ZnMg₂O₃ (Immm, #71) was studied in DFT (LDA), where its cell volume per atom equals 9.1 Å³/atom.
Within DFT (LDA), ordered Cs₁.₅Rb₀.₅AuAs₀.₅P₀.₅ (Pm, #6) is found to have a cell volume per atom of 31.7 Å³/atom.
Within GFN1-xTB (tight binding), B20 cobalt monosilicide (+3% uniaxial strain parallel to [111]) is found to have a cell volume per atom of 11.6 Å³/atom.
Within vdW-DF3-opt1, Pt5SnSb (P4/mmm) is found to have a cell volume per atom of 17.6 Å³/atom.
Within DFT (r2SCAN), TaLi₇O₆ (R3, #146) (+2.4% equibiaxial strain in (0001)) is found to have a cell volume per atom of 9.4 Å³/atom.
Within DFT (PBEsol), Zr2Ti3MoC6 (P4/mmm) is found to have a cell volume per atom of 10.9 Å³/atom.
PbSiN2 (I-42d) was studied in r2SCAN+rVV10, where its cell volume per atom equals 13.5 Å³/atom.
ordered CuZn₀.₅Cd₀.₅VO₄ (C2/m, #12) was studied in DFT (r2SCAN), where its cell volume per atom equals 11.7 Å³/atom.
VTaSiC₃ (P3m1, #156) was studied in DFT (r2SCAN), where its cell volume per atom equals 11.9 Å³/atom.
Mn4Fe2AlPb (I4/mmm) was studied in hybrid DFT (HSE06) (remark: doubtful), where its cell volume per atom equals 16.7 Å³/atom.
AgCu5 (P4/mmm) was studied in DFT (LDA), where its cell volume per atom equals 11.9 Å³/atom.
Within optPBE-vdW, Ag (metallic silver) (R3̄m, #166) is found to have a cell volume per atom of 18.1 Å³/atom. In the lab, Ag (Fm-3m) shows a volume of 17.06 Å³/atom (diffraction).
K2ZrWO6 (Fm-3m) was studied in hybrid DFT (HSE06), where its cell volume per atom equals 13.0 Å³/atom.
NiIr₄ (R3̄m, #166) was studied in BEEF-vdW, where its cell volume per atom equals 14.0 Å³/atom.
CdGdNiGe2 (F222) was studied in DFT (PBEsol), where its cell volume per atom equals 18.1 Å³/atom.
Within PET-OMat-S (machine-learned potential), ordered VTa₀.₅Nb₀.₅C₂ (P2/m, #10) is found to have a cell volume per atom of 10.2 Å³/atom.
Lu₂Se₃ (lutetium sesquiselenide) (C2/m, #12) was studied in DFT (PBEsol), where its cell volume per atom equals 26.0 Å³/atom.
MnV₃Hf₂ (R3̄m, #166) was studied in hybrid DFT (HSE06), where its cell volume per atom equals 15.4 Å³/atom.
Within DFT (PBEsol), ordered Cd₀.₅Zn₀.₅Sn₀.₅Ge₀.₅S₂ (Pm, #6) is found to have a cell volume per atom of 22.3 Å³/atom.
Within DFT (LDA), rock-salt CaO (Fm-3m) is found to have a cell volume per atom of 13.1 Å³/atom. In experiments on it, the volume is 13.92 Å³/atom (298 K, diffraction).
Within DFT (r2SCAN), CuSrBaO₂Se (I4/mmm, #139) is found to have a cell volume per atom of 19.0 Å³/atom.
Within rVV10, AlSBr (C2/m, #12) is found to have a cell volume per atom of 26.1 Å³/atom.
SbFeO₃ (Pm, #6) was studied in HSEsol (remark: not the ground state), where its cell volume per atom equals 13.0 Å³/atom.
Within SCAN+rVV10, hcp Ca (P63/mmc) is found to have a cell volume per atom of 43.1 Å³/atom. As measured, Ca (Fm-3m) has a volume of 43.93 Å³/atom (298 K, diffraction).
Co₂ZrLaSi₂ (P3̄m1, #164) (-3% equibiaxial strain in (0001)) was studied in DFT (PBEsol), where its cell volume per atom equals 16.7 Å³/atom.
AlB3As4 (R3m) (at 10 GPa) was studied in DFT (r2SCAN), where its cell volume per atom equals 14.7 Å³/atom.
ZnPtC₄N₄ (P4₂/mcm, #132) was studied in DFT (r2SCAN), where its cell volume per atom equals 19.3 Å³/atom.
AlZn (R3̄m, #166) was studied in MACE-MPA-0 (machine-learned potential), where its cell volume per atom equals 15.9 Å³/atom.
Within PBEsol+D3(BJ), w-BN (P63mc) is found to have a cell volume per atom of 5.8 Å³/atom. When BN (F-43m) is measured, the volume is 5.91 Å³/atom (diffraction).
RhPd3 (I4/mmm) was studied in vdW-DF2, where its cell volume per atom equals 16.7 Å³/atom.
Ga₃AuCa₂ (Cm, #8) was studied in DFT (PBEsol), where its cell volume per atom equals 20.6 Å³/atom.
LiRh2In (Fm-3m) was studied in r2SCAN+SOC, where its cell volume per atom equals 14.8 Å³/atom.